monoclinic Na₃Cu₂Te₃ (C2/m) by r²SCAN+rVV10 -> energy of formation -0.62 eV/atom
RbVBr3 (P63/mmc), element: V by PBEsol+U+V -> mean U by linear response 5.03 eV, mean V to the ligands by linear response 0.08 eV, d share of the valence-band top by PBEsol+U+V 44 %
monoclinic KTcCl₃ (C2/c) by r²SCAN+rVV10 -> net moment 0.00 μB/atom
orthorhombic ThNI (Pmmn) by DFT-HSE06 -> calculated least direct gap 3.80 eV
trigonal ZnHfN₂ (P3m1) by DFT-r2SCAN -> density 9.37 g/cm³, energy above competing phases -69 meV/atom, cohesive energy 5.53 eV/atom
monoclinic Ca₄FeO₅ (C2/m) by r²SCAN+U+rVV10 -> density 3.81 g/cm³, energy above competing phases 32 meV/atom
tetragonal Ge₂SiO₆ (P4₂/mnm) by DFT-r2SCAN -> volume 8.8 Å³/atom
trigonal Sc₂CBr₂ (P3̄m1) by derived from diffusion Monte Carlo on cohesion (with LDA's fixed nodes, against r²SCAN+rVV10) -> lowering of the cohesive energy by diffusion Monte Carlo 0.25 eV per atom
tetragonal LiBO₂ (P4₁2₁2) by DFT-HSE06 -> calculated band gap 9.61 eV; vs experiment: LiBO2 (P21/c): optical gap 7.56 eV (vacuum-UV transmission cutoff)
AgZnF3 (Pm-3m) by DFT-PBE -> volume 13.5 Å³/atom; vs experiment: volume 11.77 Å³/atom (diffraction)
delafossite LuAgO2 (R-3m) by r²SCANh -> energy of formation -2.49 eV/atom
triclinic SeOBrCl (P1̄) by r²SCAN+D4 -> energy of formation -0.46 eV/atom
orthorhombic LiMn₃Pt (P2₁2₁2₁) by DFT-r2SCAN -> energy of formation -0.30 eV/atom
AuTlP (C2/m) by r²SCAN+rVV10 -> density 10.32 g/cm³, energy above competing phases 75 meV/atom, cohesive energy 3.31 eV/atom, states at Fermi level 0.13 per eV per atom
Fe7NiN2 (C2/m) by DFT-r2SCAN -> calculated band gap 0.00 eV
trigonal Li₂CeP₂ (P3̄m1) by DFT-r2SCAN -> volume 19.9 Å³/atom